{"compound": "CaF2-type NiSi2", "system": "(001) in-plane biaxial strain of +1%", "method": "PBEsol", "density of electronic states g(E) within roughly 0.2 eV on either side of the Fermi level [states/eV per atom]": 0.298, "average Fermi velocity [10⁵ m/s]": 6.564, "direction-averaged Drude plasma frequency [eV]": 5.506, "intraband plasma energy for polarisation parallel to the basal plane [eV]": 5.599, "Drude plasma energy ħω_p along the c axis [eV]": 5.317, "ρ_0λ averaged over transport directions [10⁻¹⁶ Ω m²]": 12.92, "experimental value": "unstrained NiSi2 (Fm-3m): plasma energy = 4.6 eV (Drude fit to optical constants); unstrained NiSi2 (Fm-3m): plasma energy = 4.6 eV"}
{"compound": "LaCo2B2", "space_group": "I4/mmm, No. 139", "method": "LDA", "mean atomic volume [Å^3/atom]": 12.5}
{"compound": "alpha-N", "space_group": "Pa-3", "system": "at 4.5 GPa", "method": "DD-r²SCANH", "calculated E_g (direct) [eV]": 13.02, "experimental value": "N2 (Pa-3): optical gap = 8.5 eV (film, 6 K, VUV absorption)"}
{"compound": "Ca2ZnNi2", "space_group": "Immm, No. 71", "system": "ε_biax = +1.6% in the (100) plane, all other strains zero", "method": "PBEsol", "remark": "without LO-TO splitting", "highest Γ-point phonon frequency [cm-1]": 214}
{"compound": "ScLiZnAl", "space_group": "F-43m, No. 216", "method": "r2SCAN", "lowest Γ-point phonon frequency excluding acoustic modes (imaginary reported as negative) [cm-1]": 197.3, "electron-phonon coupling constant λ": 0.332, "electron mean free path at 300 K [nm]": 7.178}
{"compound": "V2Ni", "space_group": "Fmmm", "method": "PBEsol", "density of electronic states g(E) within roughly 0.2 eV on either side of the Fermi level [states/eV per atom]": 0.988, "average Fermi velocity [10⁵ m/s]": 3.357, "G_VRH [GPa]": 73.15, "Young's modulus E in the Hill approximation [GPa]": 197.1, "VRH Poisson's ratio": 0.347, "polycrystalline longitudinal sound velocity [km s⁻¹]": 6.479}
{"compound": "SrPd2Al3", "space_group": "P6/mmm, No. 191", "method": "HSE06", "density of electronic states g(E) within roughly 0.2 eV on either side of the Fermi level [states/eV per atom]": 0.498}
{"compound": "InSnAs", "space_group": "F-43m, No. 216", "method": "PBEsol", "formation energy from the elements [eV/atom]": 0.21}
{"compound": "2H-MoTe2", "space_group": "P63/mmc", "system": "+3% shear strain between [1-100] and [0001]", "method": "rVV10", "remark": "without LO-TO splitting", "highest Γ-point phonon frequency [cm-1]": 271, "experimental value": "unstrained MoTe2 (P63/mmc): highest zone-centre phonon = 290 cm⁻¹ (micro-Raman)"}
{"compound": "L12 TiAl3", "space_group": "Pm-3m, No. 221", "method": "PBEsol+DMFT", "largest paramagnetic-state d-shell local moment at long times [Bohr magnetons]": 0.181, "largest unscreened (instantaneous) d-shell local moment [Bohr magnetons]": 1.655, "ratio of the quasiparticle effective mass to the band mass": 1.126}
{"compound": "WZn", "space_group": "P21/m", "method": "r2SCAN", "density of electronic states g(E) within roughly 0.2 eV on either side of the Fermi level [states/eV per atom]": 0.299, "direction-averaged Drude plasma frequency [eV]": 4.257, "ρ_0λ averaged over transport directions [10⁻¹⁶ Ω m²]": 17.09}
{"compound": "MgZnSeS", "space_group": "Cc", "method": "PBEsol", "formation energy from the elements [eV/atom]": -1.02}
{"compound": "AlCu", "space_group": "P21/m", "method": "PBEsol", "mean atomic volume [Å^3/atom]": 13.3, "experimental value": "AlCu (C2/m): volume = 14.03 Å³/atom (diffraction)"}
{"compound": "MgCdZnSeS2", "space_group": "C2", "method": "HSE06", "calculated band gap [eV]": 2.74}
{"compound": "ordered AlP0.5Sb0.5", "space_group": "R3m, No. 160", "method": "PET-OMAD-S+D3(BJ) (machine-learned potential)", "lowest Γ-point phonon frequency excluding acoustic modes (imaginary reported as negative) [cm-1]": 39.51}
{"compound": "BaGe2O5", "space_group": "P-1, No. 2", "method": "r²SCAN+D3(BJ)", "calculated band gap [eV]": 2.97}
{"compound": "CsY2TlSe4", "space_group": "P-6m2", "system": "+0.5% uniaxial strain along [0001]", "method": "optB88-vdW", "mean atomic volume [Å^3/atom]": 30.7}
{"compound": "Ga2NP", "space_group": "P3m1, No. 156", "system": "(10-10) in-plane biaxial strain of -1.2%", "method": "PBEsol", "calculated band gap [eV]": 0.00}
{"compound": "RbMgP", "space_group": "P4/nmm, No. 129", "method": "PBEsol", "formation energy from the elements [eV/atom]": -0.64}
{"compound": "Sb2S5", "space_group": "Fdd2, No. 43", "method": "HSE06", "calculated band gap [eV]": 2.80}
{"compound": "InB4PSb4", "space_group": "I-4", "method": "PBEsol", "harmonic mean of the directional hole effective masses [m_e]": 0.236, "G_VRH [GPa]": 68.51, "Young's modulus E in the Hill approximation [GPa]": 165.5, "C11 [GPa]": 171.8, "C12 [GPa]": 51.70}
{"compound": "NaRhSSe", "space_group": "R3m, No. 160", "method": "PET-MAD-S 1.6 (machine-learned potential)", "remark": "without LO-TO splitting", "highest Γ-point phonon frequency [cm-1]": 305}
{"compound": "Li2RaSnSe4", "space_group": "I-42m, No. 121", "method": "r²SCAN+D3(BJ)", "m_e* [m_e]": 0.48}
{"compound": "BaLaAuGa", "space_group": "F-43m, No. 216", "method": "PET-OMat-S (machine-learned potential)", "polycrystalline longitudinal sound velocity [km s⁻¹]": 2.787, "transverse elastic wave velocity in the polycrystal [km s⁻¹]": 1.252, "Debye temperature from elastic constants [K]": 135.1}